PBEsol predicts that Sn2PdAg5 (space group Pm, monoclinic) has a calculated bandgap energy of 0.00 eV.
PBEsol gives Ta3SbO10 (space group P4mm, tetragonal) (9 GPa) a calculated bandgap energy of 1.75 eV.
PBE gives TiNbGe2 (space group Cmmm) (at 2.5 GPa) a calculated bandgap energy of 0.00 eV.
In the lab, Si0.5Ge0.5 (alloy, amorphous) shows an optical gap of 1.43 eV (film, hydrogenated a-Si,Ge:H, about 50 at.% Ge, magnetron sputtered, Tauc plot). HSE06 predicts that SiGe (space group P-3m1, trigonal) has a calculated bandgap energy of 0.70 eV.
PBE predicts that TiGeO4 (space group Cmmm) has a calculated bandgap energy of 1.20 eV.
Measurements on InNaS2 (R-3m) find a band gap of 2.3 eV. HSE06@PBE gives InNaS2 (space group R-3m, rhombohedral) a calculated bandgap energy of 2.78 eV.
HSE06@PBE gives beta-SnF2 (space group P2_12_12_1, orthorhombic) (+2% [100] uniaxial strain) a calculated bandgap energy of 4.22 eV.
LDA predicts that ZrHfB2 (space group P4/mmm, tetragonal) has a calculated bandgap energy of 0.00 eV.
LDA predicts that TiHfGeSi3 (space group C2, monoclinic) ((010) biaxial strain, ε = -2.4%) has a calculated bandgap energy of 0.00 eV.
HSE06 gives CuNaS (space group P4/nmm, tetragonal) ((001) biaxial strain, ε_∥ = +3%, ε_⊥ = 0) a calculated bandgap energy of 1.47 eV.
r2SCAN predicts that Mo2Ta (space group Fmmm, orthorhombic) has a calculated bandgap energy of 0.00 eV.
As measured, unstrained RuO2 (P42/mnm) has a band gap of 0 eV (a metal, no gap). LDA predicts that RuO2 (space group P4_2/mnm, tetragonal) ((001) biaxial strain, ε = +2.4%) has a calculated bandgap energy of 0.00 eV.
PBE predicts that GeSi2O6 (space group C2, monoclinic) ([100]–[010] shear strain: +1.5%) has a calculated bandgap energy of 4.56 eV.
GW (G0W0@PBE) predicts that GeSi3O8 (space group P2/m, monoclinic) (-2.4% [100] uniaxial strain) has a calculated bandgap energy of 6.72 eV.
PBEsol predicts that AlGaIn2N4 (space group P3m1, trigonal) (+1.2% [0001] uniaxial strain) has a calculated bandgap energy of 0.32 eV.
PBE+D3(BJ) predicts that GaIn3Se2S2 (space group P3m1, trigonal) ((0001) biaxial strain, ε = -3%) has a calculated bandgap energy of 1.17 eV.